Computed values

FeYAsS (P4/nmm, #129), spins alternating (100) planes by PBE -> volume 19.3 Å³ per atom
Fe₆Zn₂CSe (P4/mmm, #123) by PBEsol -> calculated band gap 0.00 eV
tetragonal BaTiO₃, -0.5% biaxial strain in the (100) plane by GW (G₀W₀@PBE) -> calculated band gap 3.36 eV [expt.: BaTiO3 (P4mm): band gap 3.2 eV (undoped)]
SnSe, 2D sheet, +4.8% biaxial strain in its plane by PBE -> electron affinity 3.62 eV
KCdCO₃F (P6̄m2, #187) by r2SCAN -> calculated band gap 2.62 eV [expt.: optical gap 5.46 eV (powder, UV-vis diffuse reflectance)]
Sr₂SnTiO₆ (Pmm2, #25) by rSCAN (remark: doubtful) -> mean electron mass 1.08 electron masses
NbMoV₂O₈ (Pmmm, #47) by PBEsol -> calculated band gap 0.00 eV
Ga₂AlPAs₂ (I4̄m2, #119), -3.6% biaxial strain in the (100) plane by PBEsol+D3(BJ) -> volume 20.7 Å³ per atom